tetragonal In2GaAl2N5 [No. 119] by vdW-DF-cx → calculated minimum direct energy gap 1.106 eV
trigonal W2C [No. 162], uniaxially strained by -0.8% along [0001] by HSE12s → DOS within ~0.2 eV of EF 0.467 states/eV per atom
gamma-InSe, -1.2% (10-10) biaxial strain by GW (G0W0 from r2SCAN) → calculated minimum direct energy gap 1.377 eV; vs observed: unstrained InSe (rhombohedral, R3m): smallest direct gap = 1.35 eV
tetragonal USiS [No. 129], +1.6% (001) biaxial strain by DFT-PBEsol → lattice constant a 3.771 Å, lattice constant c 7.778 Å, mass per unit volume 8.954 g cm⁻³, avg. NN distance rNN 2.686 Å, smallest first-neighbour distance of sulfur 2.695 Å, d_max from S to its first coordination shell 2.739 Å; vs observed: unstrained USiS (P4/nmm): a = 3.767, c = 8.285 Å (diffraction); unstrained USiS (tetragonal, P4/nmm): density = 8.42 g/cm³ (calculated from X-ray cell)
HfTaF6 [Fm-3m] by PET-OMat-S (machine-learned potential) → V/N 18.5 Å3/atom
cubic RaSrCaFeS6 [No. 216] by DFT-HSE06 (remark: doubtful: it includes the strain energy of another functional's geometry) → E_form -1.11 eV/atom
cubic Cs2NaNF6 [No. 225] by SCAN+rVV10 → calculated minimum direct energy gap 3.315 eV
rhombohedral Hf3ZrCN2 [No. 160], uniaxially strained by +3% along [11-20] by DFT-PBEsol → V/N 13.6 Å3/atom